Within LDA, Ba2CoAuN (P4/mmm) (at 4.5 GPa) is found to have a computed energy band gap of 0.00 eV. Within PET-OMAD-S+D3(BJ) (machine-learned potential), Ga2TeSe (P-6m2) is found to have a stiffness matrix element C44 of 16.00 GPa and an isotropic Poisson ratio (VRH) of 0.248. S1 Se5 Ti3 (P31m) was studied in rVV10, where its bulk modulus K equals 39 GPa. Within SevenNet-0 (machine-learned potential), the gadolinium cobalt silicide GdCoSi (P4/nmm) is found to have a lowest zone-center optical phonon frequency (negative if imaginary) of 81.23 cm^-1. Within PET-OMat-S (machine-learned potential), the yttrium nickel silicide YNiSi (P4/nmm) (remark: without LO-TO splitting) is found to have a highest-frequency Γ mode without LO–TO splitting of 322 cm^-1. Within PBEsol, N2 O1 Zr6 (P3̄1m) is found to have a bulk resistivity at room temperature of 68.1 μΩ-cm. the cesium sodium cadmium selenide CsNaCdSe₂ (I4̄m2) was studied in LDA, where its harmonic mean of the directional hole effective masses equals 0.395 m₀. Within HSE06, the cadmium zinc selenide CdZn₃Se₄ (R3m) is found to have a cell volume per atom of 24.5 Å³ per atom. TiNbCu (P4/nmm) was studied in HSE06 (remark: doubtful: it includes the strain energy of another functional's geometry), where its formation energy per atom equals -0.05 eV/atom. Fe2Ga2S5 (P-3m1) (+2.4% uniaxial strain along [11-20]) was studied in r²SCAN+rVV10 (remark: not the ground state), where its a equals 3.610 Å, its c-axis lattice parameter equals 15.01 Å, its density ρ equals 3.962 g/cm^3, its mean nearest-neighbor separation equals 2.313 Å, its shortest Ga–neighbor distance in the first coordination shell equals 2.198 Å and its longest Ga bond length in the first coordination shell equals 2.344 Å. Within r2SCAN, wolframite-type MgMoO4 (P2/c) (at 2 GPa) is found to have a lowest zone-center optical phonon frequency (negative if imaginary) of 115.9 cm^-1, an average high-frequency dielectric constant of 4.516 and a zero-frequency electronic refractive index (directional average) of 2.125. In experiments on MgMoO4 (C2/m) at ambient pressure, the refractive index is 1.84 (powder, at 589 nm, greatest principal value, grain immersion in white light). the indium tin sulfide In₂SnS (I4̄2d) (+1.5% biaxial strain in (001), no Poisson relaxation) was studied in r2SCAN, where its computed energy band gap equals 0.00 eV. the copper nickel oxide CuNiO₂ (Pmmm) was studied in r2SCAN (remark: doubtful), where its cell volume per atom equals 9.1 Å³ per atom. the cesium potassium chloride CsK₃Cl₄ (Cmmm) was studied in HSE06, where its computed energy band gap equals 6.18 eV. Within PET-OMat-S (machine-learned potential), the mercury indium gallium telluride HgInGaTe₄ (I4̄) is found to have a cell volume per atom of 35.3 Å³ per atom. intermetallic Sr₂Zn (I4/mmm) was studied in HSE06, where its G_H equals 12.75 GPa, its VRH-averaged elastic modulus E equals 30.66 GPa, its stiffness matrix element C11 equals 41.12 GPa, its stiffness matrix element C12 equals 4.46 GPa, its stiffness matrix element C13 equals 8.58 GPa and its stiffness matrix element C33 equals 29.80 GPa. Within HSE06, the aluminum thallium antimonide AlTlSb₂ (I4̄2d) is found to have a Debye temperature derived from elastic moduli of 214.0 K. Within vdW-DF-C09, the silver copper titanium telluride Ag₂Cu₂TiTe₄ (I4̄2m) (remark: doubtful: it includes the strain energy of another functional's geometry) is found to have a formation energy per atom of -0.10 eV/atom. intermetallic Ba₆Sr₂MgCa₃ (Imm2) (+1.5% strain along the [100] axis, no transverse cell relaxation) was studied in r2SCAN (remark: without LO-TO splitting), where its highest-frequency Γ mode without LO–TO splitting equals 123 cm^-1. Within SCAN+rVV10, the zirconium tantalum niobium germanide Zr₂TaNbGe₂ (Immm) (+3% (001) biaxial strain) is found to have a density of states N(E) averaged over approximately E_F ± 0.2 eV of 0.486 states/eV per atom, an E_strain of 31.96 meV per atom and a mean in-plane stress σ_∥ (positive = tensile) of 8.789 GPa. Within HSE06, Ba1 Cl1 N1 Sr1 (R3m) is found to have a formation energy per atom of -1.45 eV/atom. Within OFR2, intermetallic Au₂NiGa (P4/mmm) is found to have a density of states N(E) averaged over approximately E_F ± 0.2 eV of 0.473 states/eV per atom and an average v_F of 5.088 10⁵ m/s. Within HISS, Hf2 S4 Se1 Sn1 Te1 (Cm) is found to have a computed energy band gap of 0.00 eV. the strontium platinum silicide SrPtSi₂ (R3̄m) was studied in PBEsol, where its computed energy band gap equals 0.00 eV.